Computed values

When monoclinic RbBSe3 (P2_1/c) is calculated with r2SCAN, the length of lattice vector a is 7.358 Å, the b lattice parameter is 12.50 Å, the c is 6.224 Å, the mass density is 3.994 g/cm^3, the mean NN distance is 2.354 Å and the conventional unit cell angle β is 104.6 deg. As measured, it has a = 7.279, b = 12.385, c = 6.169 Å (X-ray diffraction, on the paper's own axes).

When monoclinic Nb-Mo-Ir-Pt compound Nb2Mo4IrPt (Pm) is calculated with r2SCAN, the length of lattice vector a is 5.040 Å, the b lattice parameter is 5.026 Å and the c is 5.052 Å.

When Ga_Cd (7-fold site) in monoclinic barium calcium cadmium antimonide (BaCaCd4Sb4) (P2/m) (12.5% Ga doping) is calculated with PBE, the length of lattice vector a is 7.811 Å, the b lattice parameter is 4.833 Å, the c is 8.312 Å, the average distance from the dopant site to its 7 nearest neighbors is 3.111 Å and the change in cell volume per atom is -0.278 %.

When vanadium on the W site (site 3 of 4) in monoclinic W4S5Se3 (Pm) (12.5% V doping) is calculated with r2SCAN+D3(BJ), the length of lattice vector a is 5.577 Å, the b lattice parameter is 3.222 Å, the c is 12.58 Å, the average distance from the dopant site to its 6 nearest neighbors is 2.401 Å and the change in cell volume per atom is -0.738 %.

We ran r2SCAN on Si substituting for Ga (next to 3 As and 1 P) in GaAlPAs (P3m1) (1 in 8) and found that its length of lattice vector a is 3.935 Å, its c is 12.83 Å, its average distance from the dopant site to its 4 nearest neighbors is 2.355 Å and its change in cell volume per atom is -0.282 %.

We ran PBE on monoclinic Be3ZnSTeSe2 (Cm) and found that its length of lattice vector a is 7.594 Å, its b lattice parameter is 7.589 Å, its c is 5.373 Å, its mass density is 4.397 g/cm^3, its mean NN distance is 2.256 Å and its conventional unit cell angle β is 90.25 deg.

We ran PBE on trigonal PdTeSe (P3m1) and found that its length of lattice vector a is 3.957 Å and its c is 5.002 Å.

When Si substituting for Al in Ga3AlO6 (R3) (1 in 4) is calculated with PBEsol, the length of lattice vector a is 4.966 Å, the c is 13.37 Å, the average distance from the dopant site to its 6 nearest neighbors is 1.829 Å and the change in cell volume per atom is 0.956 %.

When Fe substituting for Si (site 6 of 7) in SnSi7C6Ge2 (Pm) (7.14% Fe) is calculated with PBEsol, the length of lattice vector a is 5.841 Å, the b lattice parameter is 3.196 Å, the c is 11.29 Å, the average distance from the dopant site to its 2 nearest neighbors is 1.923 Å and the change in cell volume per atom is -1.052 %.

We ran PBEsol on hexagonal Nb5C2N3 (P-6m2) and found that its length of lattice vector a is 2.972 Å and its c is 14.25 Å.

When I_S (next to 1 Cd and 3 Zn) in trigonal cadmium zinc sulfide (CdZnS2) (P3m1) (5.56% I doping) is calculated with PBEsol, the length of lattice vector a is 3.995 Å, the c is 6.582 Å, the average distance from the dopant site to its 4 nearest neighbors is 2.859 Å and the change in cell volume per atom is 3.716 %.

When Sb_Sn (site 3 of 4) in monoclinic Sn2SSe3 (P2/m) (25% Sb doping) is calculated with r2SCAN+D3(BJ), the length of lattice vector a is 6.576 Å, the b lattice parameter is 3.799 Å, the c is 12.42 Å, the average distance from the dopant site to its 6 nearest neighbors is 2.697 Å and the change in cell volume per atom is 1.436 %.

We ran PBEsol on Zn_As in tetragonal NiAs2O4 (P4_2/mbc) (on 1 of 8 sublattice sites) and found that its length of lattice vector a is 8.099 Å, its c is 5.784 Å, its average distance from the dopant site to its 3 nearest neighbors is 1.851 Å and its change in cell volume per atom is 0.745 %.

When a two-dimensional (2D) nanosheet of tungsten molybdenum telluride (WMoTe4) is calculated with PBEsol, the length of lattice vector a is 3.494 Å, the b lattice parameter is 6.052 Å and the vertical distance between the top and bottom atoms is 3.613 Å.

When orthorhombic indium telluride (In2Te5) (Cmc2_1) is calculated with PBE+D3(BJ), the length of lattice vector a is 4.321 Å, the b lattice parameter is 16.29 Å, the c is 13.32 Å, the mass density is 6.147 g/cm^3, the mean NN distance is 2.830 Å and the average spacing between neighboring layers is 6.658 Å.

We ran PBE+D3(BJ) on orthorhombic Sb4S3Se3 (Pmc2_1) and found that its length of lattice vector a is 3.915 Å, its b lattice parameter is 11.12 Å, its c is 11.33 Å, its mass density is 5.525 g/cm^3, its mean NN distance is 2.622 Å and its average spacing between neighboring layers is 5.664 Å.